Calculated properties

[HSEsol] MgTe (space group Pm-3n): cell volume per atom = 41 Å^3/atom; vs observed: MgTe (P63mc): volume = 33.00 Å³/atom (diffraction)
[DFT (r2SCAN)] Lu2AgRuO6 (space group Pnnm): total magnetic moment per atom = 0.0 μB/atom
[DFT-PBE] Ta12O7 (space group Cmmm), without spin polarization: D_calc = 14.19 g/cm³, cohesive energy (E_coh) = 7.68 eV/atom, N(EF) = 0.49 per eV per atom
[r2SCAN+rVV10] BeMn4Se5 (space group I-4): maximum atomic magnetic moment μ_max = 4.22 Bohr magnetons, volume magnetization μ0M = 0.00 T, energy by which FM order is favored over the best competing order = -130 meV per magnetic atom
[DFT (r2SCAN)] Rb4MnSe3 (space group P6_3/mmc): total magnetic moment per atom = 0.0 μB/atom
[DFT (r2SCAN)] α-MnS: D_calc = 4.18 g/cm³, cohesive energy (E_coh) = 4.17 eV/atom; vs observed: density = 4 g/cm³ (green form), cohesive energy = 773 kJ/mol, or 4.01 eV per atom (heats of formation)
[DFT (r2SCAN)] KRuRhSb2 (space group P4/nmm): ΔEf = -0.4 eV/atom
[DFT (r2SCAN)] CsK5O2I2 (space group Cmmm): ΔEf = -1.4 eV/atom
[r2SCAN, harmonic] LuOCl (space group P4/nmm): r2SCAN-calculated lowest optical vibrational frequency at Γ (minus sign for imaginary modes) = 84 cm-1, r2SCAN maximum zone-center phonon frequency without the nonanalytic correction = 569 cm-1, min. cell-doubling phonon freq. (r2SCAN, imaginary as negative) = 28 cm-1, softest unstable phonon frequency calculated with the r2SCAN functional (negative, or 0 if there is none) = -30 cm-1, phonon cutoff frequency from r2SCAN = 642 cm-1
[DFT (r2SCAN)] UMoB4 (space group Cmmm): D_calc = 9.89 g/cm³, decomposition energy (negative if stable) = 3 meV atom⁻¹, N(EF) = 0.44 per eV per atom
[DFT (r2SCAN)] CaPt3Ge2 (space group Imma): ΔEf = -0.7 eV/atom
[r2SCAN+rVV10] NbMoO5Cl (space group Pm): cell volume per atom = 16 Å^3/atom
[DFT (r2SCAN)] Hf3AlC2 MAX phase: bulk modulus K = 165 GPa
[AFQMC on cohesion (against r2SCAN)] AlPO4 (space group I-4): AFQMC correction to E_coh = -0.02 eV/atom
[DFT (r2SCAN)] K2FeO4 (space group C2/m): maximum atomic magnetic moment μ_max = 1.27 Bohr magnetons, volume magnetization μ0M = 0.00 T, energy by which FM order is favored over the best competing order = -5 meV per magnetic atom
[an optimally tuned hybrid with spin-orbit coupling] wulfenite (PbMoO4) (space group I41/a): calculated band gap Eg = 4.0 eV
[DFT (r2SCAN)] NaLi3N4 (space group Pmmm), without spin polarization: cell volume per atom = 11 Å^3/atom
[DFT (r2SCAN)] Pd5ZnSe (space group P4/mmm): total magnetic moment per atom = 0.0 μB/atom
[DFT-PBE] GdPtZn (space group Pnma): maximum atomic magnetic moment μ_max = 6.95 Bohr magnetons, volume magnetization μ0M = 0.00 T, magnitude of the spin polarisation P at the Fermi energy = 0.0 %, energy by which FM order is favored over the best competing order = -4 meV per magnetic atom
[r2SCAN+rVV10] Sr2SeS (space group R-3m): cell volume per atom = 29 Å^3/atom
[DFT (r2SCAN)] LuY2H6 (space group P4/nmm): D_calc = 5.88 g/cm³, decomposition energy (negative if stable) = 4 meV atom⁻¹, cohesive energy (E_coh) = 3.74 eV/atom, N(EF) = 0.21 per eV per atom
[DFT (r2SCAN)] LiNiGe (space group F-43m): D_calc = 5.38 g/cm³, cohesive energy (E_coh) = 3.50 eV/atom, N(EF) = 0.525 per eV per atom
[HSEsol] InOCl (space group P2_13): calculated Eg (direct) = 2.85 eV, D_calc = 5.80 g/cm³, decomposition energy (negative if stable) = 150 meV atom⁻¹; vs observed: InOCl (Pmmn): density = 4.64 g/cm³
[rev-vdW-DF2] TlInSe2 (space group Cm): cell volume per atom = 31 Å^3/atom; vs observed: TlInSe2 (I4/mcm): volume = 27.90 Å³/atom (diffraction)